Calculated properties

crystal, symmetry, case, expt., functional, remark, result
Cd5ZnS6 (cadmium zinc sulfide), Pm, "neutral sulfur vacancy (site 2 of 6), 24 atoms per supercell", -, DD-RSH-CAM, -, calculated widest gap in the density of states around EF 2.736 eV; calculated HOMO-LUMO energy gap ΔEHL 2.736 eV
Ge4SSeTe2, R3m, -, -, DFT (r2SCAN), -, calculated widest gap in the density of states around EF 0.474 eV; calculated HOMO-LUMO energy gap ΔEHL 0.474 eV
Ta-Ir compound Ta7Ir6, R-3m, "(10-11) face, 13.4 Å slab", -, DFT (PBEsol), -, calculated Eg 0.00 eV
uranium diarsenide, Pnma, -, "UAs2 (P4/nmm): band gap = 0 eV (a metal, no gap)", DFT (LDA), -, calculated Eg 0.00 eV
Fe2TlSe2 (iron thallium selenide), I4/mmm, "(100) face, 5.4 Å slab", -, DFT (r2SCAN), -, WF 4.28 eV
rhombohedral dibismuth triselenide, -, "cobalt dopant on a bismuth site, 1/14 substitution", "undoped Bi2Se3 (tetradymite, R-3m): band gap = 0.27 eV (298 K)", evGW@r2SCAN, "doubtful: the k-points may have missed a band edge, or a crossing of bands", calculated widest gap in the density of states around EF 0.806 eV
Se2O, C2, -, -, r2SCAN+rVV10, -, strong-absorption onset (α = 10 μm⁻¹) 2.093 eV; reflectance (589 nm) 37.81 %; extinction coefficient at 589 nm 0.508; real part of the complex refractive index at 193 nm 1.382; extinction coefficient at 193 nm 1.719
Sr-Ir-Zn compound SrIrZn2, P63/mmc, "(10-10) face, 11.2 Å slab", -, MGGAC, -, calculated Eg 0.00 eV
Sr-Mg-Pd compound SrMg5Pd2, Immm, "(010) face, 12.2 Å slab", -, DFT (r2SCAN), doubtful, electronic DOS in a window of about ±0.2 eV centered on the Fermi energy 0.486 states/eV per atom
TlNa2PS4(100) slab, I-42m, 10.6 Å slab, -, hybrid DFT (HSE06), -, calculated Eg 3.32 eV
Zn2ZrF8 (zinc zirconium fluoride), C2/m, "(001) face, 4.3 Å slab", -, SCAN+rVV10, doubtful: it includes the strain energy of another functional's geometry, surface energy σ 0.33 J m-2
CaNbRh2, P4/mmm, "(110) surface, 4.4 Å film", -, hybrid DFT (HSE06), -, electronic DOS in a window of about ±0.2 eV centered on the Fermi energy 0.675 states/eV per atom
Ba-Ir compound BaIr, P63/mmc, -, -, PET-OMat-S (machine-learned potential), -, atomic volume 31.0 Å³ per atom
trigonal barium silicide(10-11) slab, -, 11.6 Å slab, -, rMS-RPBEl, doubtful: it includes the strain energy of another functional's geometry, surface energy σ 0.41 J m-2
rhombohedral AlBiO3, -, "vanadium dopant on an aluminum site, 12.5% V doping", -, B3PW91, -, total magnetic moment per cell 2 Bohr magnetons; maximum spin magnetic moment on a single atom 1.848 Bohr magnetons
Y3Pt12Ga, P4/mmm, "neutral Pt vacancy (site 4 of 5), 32-atom cell", -, DFT (r2SCAN), -, mean outward displacement of first-shell atoms from the defect site -0.025 angstrom; max. displacement of host atoms 0.117 angstrom
Ba-Ag-Sn compound Ba3Ag2Sn2, C2/m, "(001) face, 7.8 Å slab", -, DFT (LDA), -, WF 2.48 eV
ScAlGe (scandium aluminum germanide), I4/mmm, "zinc dopant on a germanium site, 1/10 substitution", -, BEEF-vdW, doubtful: it includes the strain energy of another functional's geometry, substitution energy E_sub 0.50 eV
Au-Ni-Bi compound AuNiBi, F-43m, "silver dopant on a nickel site, 1/8 substitution", -, BLYP, doubtful: it includes the strain energy of another functional's geometry, substitution energy E_sub -0.03 eV
MoTa4S3Se7, R3m, "neutral selenium vacancy (site 6 of 7), 45 atoms per supercell", -, v2-sregTM, -, electronic DOS in a window of about ±0.4 eV centered on the Fermi energy 0.511 states/eV per atom
SnHgAg2S3Te, Cm, -, -, DFT (PBEsol), without LO-TO splitting, top zone-centre optical mode 321 cm-1
Mg-Au-Bi compound Mg8Au3Bi2, Cmmm, "(010) face, 7.3 Å slab", -, SevenNet-l3i5 (machine-learned potential), -, surface energy σ 0.33 J m-2
Mg-Pd-Sn compound Mg2Pd3Sn3, P63/mcm, "(11-20) face, 7.9 Å slab", -, hybrid DFT (HSE06), doubtful: it includes the strain energy of another functional's geometry, surface energy σ 1.09 J m-2
Sc-Ir-Sn compound Sc5Ir6Sn, C2/m, "niobium dopant on a scandium site (site 2 of 3), 1/10 substitution", -, rev-vdW-DF2, doubtful: it includes the strain energy of another functional's geometry, substitution energy E_sub 1.50 eV
Rb2NiH4 (rubidium nickel hydride), -, "thin film exposing the (100) face, film thickness ~9 Å, plane indexed on the ordered lattice, Cl replacing the outermost H atoms", -, DFT (PBEsol), -, CBM depth below vacuum 3.89 eV
ordered PbS0.25Se0.25Te0.5(010) slab, Cm, 6.6 Å slab, -, DFT (PBEsol), -, VBM depth below vacuum 4.57 eV
RbBS2, -, "thin film exposing the (11-20) face, around 8 Å in thickness", -, hybrid DFT (HSE06), -, VBM depth below vacuum 4.72 eV
ordered Zr0.4Ti0.6N(010) slab, Immm, 4.4 Å slab, -, DFT (r2SCAN), doubtful, electronic DOS in a window of about ±0.2 eV centered on the Fermi energy 0.487 states/eV per atom
Nb2BAs, P63/mmc, -, -, r2SCAN+D3(BJ), -, formation energy -0.82 eV/atom
MgPb2S3, Immm, "neutral Pb vacancy, 30-atom cell", -, DFT (LDA), -, calculated widest gap in the density of states around EF 0.854 eV; calculated HOMO-LUMO energy gap ΔEHL 0.000 eV
SrCa2Au, P4mm, "(110) surface, 10.6 Å film", -, DFT (r2SCAN), -, electronic DOS in a window of about ±0.2 eV centered on the Fermi energy 0.887 states/eV per atom
MgPd3P (magnesium palladium phosphide), P21/m, "(010) face, 5.9 Å slab", -, DFT (PBEsol), -, electronic DOS in a window of about ±0.2 eV centered on the Fermi energy 0.429 states/eV per atom